SevenNet-0 (machine-learned potential) predicts that hafnium on the scandium site (9-fold site) in Sc5Si2Sb (Fmmm) (1 in every 20 substituted) has a substitution energy of 0.29 eV.
MS1 gives Hf2TaRu (P4/mmm) a density of states within about 0.2 eV of the Fermi level of 0.864 states/eV per atom and a mean Fermi velocity of 4.547 10⁵ m/s.
HSE06 hybrid DFT gives S substituting for O (site 2 of 6) in ε-Ag2V4O11 (C2/m) (9.09% S) a calculated widest gap near the Fermi level of 1.839 eV and a calculated gap between filled and empty levels of 1.839 eV. When Ag2V4O11 (C2/m) is measured, the band gap is 2.0 eV (nanostructure, diffuse reflectance).
GGA-PBEsol gives Fe4Al3(1 0 1) (I4/mmm) (8.7 Å thick film) a work function of 4.25 eV.
r2SCAN+rVV10 predicts that Ni2SnS4 (Fd-3m) has a density of states within about 0.4 eV of the Fermi level of 0.737 states/eV per atom.
r2SCAN meta-GGA gives sulfur on the oxygen site (next to 2 Ge and 1 Si) in ordered Ge0.5Si0.5O2 (Cmmm) (1 in every 32 substituted) a substitution energy of 6.64 eV.
GGA-PBEsol gives phosphorus on the vanadium site in palmierite-type strontium orthovanadate (1 in every 8 substituted) a substitution energy of -0.31 eV.
HSE06 hybrid DFT predicts that iodine on the tellurium site (next to 2 Bi, 3 K and 1 Sc) in K2ScBiTe4 (P2/m) (1 in every 16 substituted) has a calculated widest gap near the Fermi level of 1.969 eV and a calculated gap between filled and empty levels of 0.000 eV.
HSE06 hybrid DFT predicts that a neutral Ge vacancy (6-fold site) in TiNbGe (P-62m) (27-atom cell, from the pure elements) (remark: doubtful: it includes the strain energy of another functional's geometry) has a formation energy of 2.34 eV.
r2SCAN meta-GGA predicts that Zn4CuAg3 (R-3m) has a volume of 15.0 Å³/atom.
r2SCAN meta-GGA gives sulfur on the arsenic site (site 4 of 5) in GaAl6P2As5 (Imm2) (1 in every 10 substituted) a lattice constant a of 3.956 Å, a lattice constant b of 3.962 Å, a lattice constant c of 39.16 Å, a mean distance from the doped site to its 4 nearest neighbours of 2.441 Å and a change in volume per atom of -1.097 %.
HSE06+D3 predicts that In2AlGa3Te5Se (Cm) has a mean distance from Ga to its 4 nearest neighbours of 2.616 Å and a mean distance from Al to its 4 nearest neighbours of 2.645 Å.